DFT results

* HfS2 (hafnium disulphide) (space group I-42d): GGA-PBE cell parameter a 6.102 Å, unit-cell parameter c 10.48 Å, ρ_calc 4.130 g/cm3, average nearest-neighbor distance 2.403 Å, smallest interatomic separation 2.403 Å [experiment: HfS2 (hexagonal, P-3m1): density 6.03 g/cm³ (theoretical density)]
* SiS2-type beryllium dichloride: r²SCAN+D3(BJ) cell parameter a 5.144 Å, cell length b 9.684 Å, unit-cell parameter c 5.201 Å [experiment: a = 5.285, b = 9.807, c = 5.227 Å (diffraction, on the paper's own axes)]
* In4NPAs2 (space group P1), O-for-N substitution, sublattice concentration 1/4: GGA-PBE cell parameter a 4.226 Å, cell length b 7.181 Å, unit-cell parameter c 7.170 Å, mean dopant–neighbour distance over the 4 closest atoms 2.569 Å, change in average atomic volume 2.304 %
* BaCu2PAs (space group I4mm), Sb-for-As substitution, sublattice concentration 1/5: GGA-PBEsol cell parameter a 4.118 Å, unit-cell parameter c 11.58 Å, mean dopant–neighbour distance over the 4 closest atoms 2.622 Å, change in average atomic volume 1.733 %
* YNbO4 (yttrium orthoniobate) (space group P21): GGA-PBE cell parameter a 5.249 Å, cell length b 5.223 Å, unit-cell parameter c 5.430 Å, ρ_calc 5.542 g/cm3, average nearest-neighbor distance 2.017 Å, conventional-cell β 98.36 degrees [experiment: YNbO4 (C2/c): density 5.52 g/cm³]
* In2Ga2S3Se (space group P3m1), Cl-for-S substitution (site 3 of 3), sublattice concentration 1/12: PBE+D3(BJ) cell parameter a 3.774 Å, unit-cell parameter c 16.02 Å, mean dopant–neighbour distance over the 3 closest atoms 2.682 Å, change in average atomic volume 0.187 %
* PbFCl-type GdOBr (space group P4/nmm): GGA-PBE cell parameter a 3.900 Å, unit-cell parameter c 9.137 Å [experiment: a = 3.895, c = 8.116 Å]
* PbSi5 (space group P3m1): GGA-PBEsol cell parameter a 3.988 Å, unit-cell parameter c 9.895 Å
* ZrSnSe4 (space group P2/m): PBE+D3(BJ) cell parameter a 5.977 Å, cell length b 3.772 Å, unit-cell parameter c 6.706 Å, ρ_calc 5.779 g/cm3, average nearest-neighbor distance 2.698 Å, conventional-cell β 92.18 degrees
* AlB2P2As (space group P3m1): GGA-PBEsol cell parameter a 3.344 Å, unit-cell parameter c 8.982 Å, ρ_calc 3.540 g/cm3, average nearest-neighbor distance 2.070 Å, smallest interatomic separation 1.968 Å
* CdZnO2 (space group P3m1), N substituting for O (next to 3 Cd and 1 Zn), under -2.4% of biaxial strain in the (0001) plane (on the ordered crystal's own axes), 12.5% N: GGA-PBEsol cell parameter a 3.292 Å, unit-cell parameter c 5.786 Å, mean dopant–neighbour distance over the 4 closest atoms 2.085 Å, change in average atomic volume 0.490 %
* Sc2InGaN4 (space group P21/m), Pb-for-Ga substitution, sublattice concentration 1/4: GGA-PBEsol cell parameter a 5.544 Å, cell length b 3.185 Å, unit-cell parameter c 10.55 Å, mean dopant–neighbour distance over the 6 closest atoms 2.323 Å, change in average atomic volume 3.677 %
* FeSb (iron monoantimonide) (space group P63/mmc): GGA-PBEsol cell parameter a 3.950 Å, unit-cell parameter c 4.947 Å, ρ_calc 8.825 g/cm3, average nearest-neighbor distance 2.534 Å, smallest interatomic separation 2.474 Å [experiment: a = 4.1, c = 5.1 Å (NiAs type), density 8.05 g/cm³ (hexagonal, X-ray diffraction)]
* BN (boron nitride) (space group P-6m2): rev-vdW-DF2 cell parameter a 2.512 Å, unit-cell parameter c 6.495 Å, ρ_calc 2.323 g/cm3, average nearest-neighbor distance 1.450 Å, mean interlayer spacing ⟨d⟩ 3.247 Å [experiment: a = 2.504, c = 6.674 Å (α-BN, graphite type); BN (phase not stated): density 2.25 g/cm³ (ceramic, 0 to 5% porosity)]
* demicheleite-(I) (BiSI) (space group Pnma), Cl substituting for I, 1 in 8: r²SCAN+D3(BJ) cell parameter a 8.551 Å, cell length b 4.151 Å, unit-cell parameter c 10.33 Å, mean dopant–neighbour distance over the 2 closest atoms 2.880 Å, change in average atomic volume -1.740 %
* InOBr (space group Pmmn), S substituting for Br, 12.5% S: r²SCAN+D3(BJ) cell parameter a 3.637 Å, cell length b 4.060 Å, unit-cell parameter c 8.620 Å, mean dopant–neighbour distance over the 2 closest atoms 2.576 Å, change in average atomic volume -0.783 %
* RbSn2AsBr2 (space group P-6m2), S-for-Br substitution, sublattice concentration 1/8: r²SCAN cell parameter a 4.221 Å, unit-cell parameter c 12.47 Å, mean dopant–neighbour distance over the 6 closest atoms 3.243 Å, change in average atomic volume -1.006 %
* GeSi3 (space group R-3): r²SCAN cell parameter a 9.550 Å, unit-cell parameter c 5.705 Å, ρ_calc 3.469 g/cm3, average nearest-neighbor distance 2.361 Å, mean nearest-neighbour (NN) distance of germanium for a coordination number of 4 2.454 Å
* wurtzite gallium(III) arsenide (space group P63mc): GGA-PBEsol cell parameter a 4.011 Å, unit-cell parameter c 6.607 Å, ρ_calc 5.219 g/cm3, average nearest-neighbor distance 2.461 Å, smallest interatomic separation 2.461 Å [experiment: a = 3.989, c = 6.564 Å (powder); GaAs (phase not stated): density 5317 kg/m³, or 5.317 g/cm³ (4 K)]
* KHgAs (space group P63/mmc), In-for-Hg substitution, sublattice concentration 1/8: r²SCAN cell parameter a 4.593 Å, unit-cell parameter c 9.924 Å, mean dopant–neighbour distance over the 3 closest atoms 2.637 Å, change in average atomic volume 1.116 %
* H4PF (space group P63mc), O-for-F substitution, sublattice concentration 1/6: GGA-PBEsol cell parameter a 5.769 Å, unit-cell parameter c 9.295 Å, average distance from the dopant site to its nearest neighbor 0.981 Å, change in average atomic volume 0.865 %
* K3TeH (space group Pm-3m): GGA-PBEsol cell parameter a 5.264 Å, ρ_calc 2.800 g/cm3, average nearest-neighbor distance 2.850 Å, mean nearest-neighbour (NN) distance of potassium for a coordination number of 2 2.632 Å [experiment: a = 5.359 Å (powder X-ray diffraction)]
* CsCl-type LaMg: GGA-PBE cell parameter a 3.968 Å, ρ_calc 4.338 g/cm3, average nearest-neighbor distance 3.436 Å, mean nearest-neighbour (NN) distance of magnesium for a coordination number of 8 3.436 Å [experiment: a = 3.97 Å (CsCl type)]
* tetragonal zircon bismuth orthovanadate (space group I41/amd): r²SCAN cell parameter a 7.309 Å, unit-cell parameter c 6.454 Å, ρ_calc 6.240 g/cm3, average nearest-neighbor distance 1.829 Å, smallest interatomic separation 1.718 Å [experiment: a = 7.305, c = 6.463 Å (300 K, synchrotron powder XRD), density 6.25 g/cm³ (dreyerite, X-ray)]